Calculated properties

full-Heusler FeCo2Ga, Co-site Ag, 1 in 16 | PBEsol | DOS within ~0.4 eV of EF 0.571 states/eV per atom | spin polarization around the Fermi energy -27.70 % | total magnetic moment per cell 39.72 μ_B | highest spin moment of any atom 2.780 μ_B
AlB2-type MgB2 [P6/mmm, no. 191], Mg-site Ru, 1 in 18 | r2SCAN+SOC | DOS within ~0.4 eV of EF 0.215 states/eV per atom
D019 Fe3Ge [P63/mmc] | PBEsol | DOS within ~0.4 eV of EF 0.862 states/eV per atom | spin polarization around the Fermi energy -22.09 % | highest spin moment of any atom 2.109 μ_B; vs experiment: ordered moment = 2 μB (hexagonal kagome, Mn3Sn type, for Fe)
tetragonal WGe2 [I4/mmm, no. 139], Ge-site Si, 1 in 18 | HSE06 | DOS within ~0.4 eV of EF 0.144 states/eV per atom
tetragonal ScZr2Al [P4/mmm, no. 123] | r2SCAN | DOS within ~0.4 eV of EF 0.957 states/eV per atom
tetragonal IrIn6 [P4/mmm, no. 123], Ir-site Ag, 1 in 4 | PBEsol | DOS within ~0.4 eV of EF 0.469 states/eV per atom
B2 PdCu [Pm-3m], Ir substituting for Pd, 1 in 16 | PBEsol (remark: doubtful: the average over energy may be far from the value at the Fermi level itself, and can even change the other way) | DOS within ~0.4 eV of EF 1.094 states/eV per atom
tetragonal WCo3Ni4 [I4/mmm, no. 139], neutral vacancy on the W sublattice, 32-atom cell | PBEsol | DOS within ~0.4 eV of EF 1.192 states/eV per atom | spin polarization around the Fermi energy -41.16 % | total magnetic moment per cell 20.08 μ_B | highest spin moment of any atom 1.733 μ_B